Simulation summary

HSE06@PBE predicts that CaSiO3 in #167 (in the CaCO3 lattice) has a computed smallest valence-to-conduction band gap at the same k-point of 6.042 eV.
GLLB-SC gives wurtzite CdSe (under 2 GPa) a CBM effective mass of 0.10 mₑ. Experiment gives CdSe (P63mc) at ambient pressure an electron mass of 0.13 m_e (at Γ).
WC gives MgO in Fm-3m (-2.4% biaxial strain in the (111) plane) a CBM effective mass of 0.36 mₑ.
LDA gives hexagonal NbB2 (under 8 GPa) a N(E) within ~0.2 eV of EF of 0.316 states/eV per atom and a ⟨vF⟩ of 8.710 10⁵ m/s.
PBEsol predicts that zinc-blende AlP in #216 (shear strain of +1.5% between the [001] and [110] directions) has a strain energy of 0.850 meV atom⁻¹ and a stress in shear of 0.888 GPa.
PBEsol gives HgCdSeTe in #25 an arithmetic mean of the Voigt and Reuss shear moduli of 14.00 GPa, a Young's modulus (Voigt–Reuss–Hill average) of 38.15 GPa, a VRH Poisson's ratio of 0.362, a polycrystalline longitudinal elastic wave velocity vl of 3.075 km s⁻¹, an isotropic aggregate VS of 1.429 km s⁻¹ and a Debye characteristic temperature from elastic data of 151.8 K.
PBEsol predicts that rutile GeO2 in #136 has a cell volume per atom of 9.4 Å^3/atom. Measurements on GeO2 (P42/mnm) find a volume of 9.22 Å³/atom (diffraction).
WC predicts that Li2CN2 in I4/mmm has a cell volume per atom of 11.9 Å^3/atom. Experiment gives Li2CN2 (I4/mmm) a volume of 11.78 Å³/atom (diffraction).
PET-OMAD-S (machine-learned potential) predicts that CsCl-type LuHg in Pm-3m has a bulk elastic modulus of 75 GPa.
PBEsol gives InAlSb2 in #160 a density of 5.019 g/cm^3, a mean nearest-neighbour distance of 2.706 Å, an a of 4.484 Å, a lattice constant c of 21.97 Å and a mean bond length between the In site and its 4 nearest neighbours of 2.792 Å.
SevenNet-0 (machine-learned potential) predicts that VW2MoC4 in Pmm2 has a lowest optical-branch frequency at the BZ center (negative for an imaginary mode) of 94.22 cm-1.
PBEsol predicts that Ge3Si in #156 (-4.5% biaxial strain parallel to (0001)) has a Debye characteristic temperature from elastic data of 383.5 K.
MACE-MPA-0+D3(BJ) (machine-learned potential) predicts that cristobalite-type BPO4 (+3% biaxial strain parallel to (100)) has a cell volume per atom of 11.3 Å^3/atom. In the lab, unstrained BPO4 (I-4) shows a volume of 10.38 Å³/atom (diffraction).
PBE+SOC predicts that HfNiGe in #216 has a CBM effective mass of 0.61 mₑ.
HSE03 predicts that CsLaS2 in #166 has a computed smallest valence-to-conduction band gap at the same k-point of 3.279 eV.
PET-MAD-S 1.6 (machine-learned potential) gives Al2PAs in P3m1 (+2.4% biaxial strain in the (0001) plane) a cell volume per atom of 22.6 Å^3/atom.
PBEsol predicts that Li4SO in P4/mmm has a cell volume per atom of 11.4 Å^3/atom.
PBEsol gives hcp Ba a cell volume per atom of 57.9 Å^3/atom. As measured, Ba (Im-3m) has a volume of 63.44 Å³/atom (300 K, diffraction).
MS2 predicts that O3-NaRhO2 (biaxially strained by -4.5% in the (0001) plane, cell otherwise fixed) has a directional harmonic mean hole mass ⟨1/mh*⟩⁻¹ of 2.840 mₑ.
RPBE gives ScAlN2 in #129 (+2.4% biaxial strain parallel to (001)) a cell volume per atom of 10.7 Å^3/atom.
LDA gives AuCuSn2 in #164 a cell volume per atom of 19.7 Å^3/atom.
PBEsol predicts that fcc Ag (-1.5% biaxial strain parallel to (001)) has a resistivity–mean free path product in the basal plane of 8.361 10⁻¹⁶ Ω m², a (ρλ)_c of 8.292 10⁻¹⁶ Ω m², a strain energy of 1.716 meV atom⁻¹ and a mean in-plane stress σ∥ (positive = tensile) of -1.694 GPa.
PBEsol gives perovskite-type YRh3B (remark: without LO-TO splitting) a top zone-centre optical mode of 548 cm-1.
HSE06 predicts that wurtzite BP in P63mc (-3.6% biaxial strain in the (11-20) plane) (remark: doubtful: the step to a band edge, which was taken from another method's bands, may not hold here) has a computed smallest valence-to-conduction band gap at the same k-point of 3.057 eV. Experimentally, BP (F-43m) has a smallest direct gap of 4.25 eV (film, photo- and electroreflectance).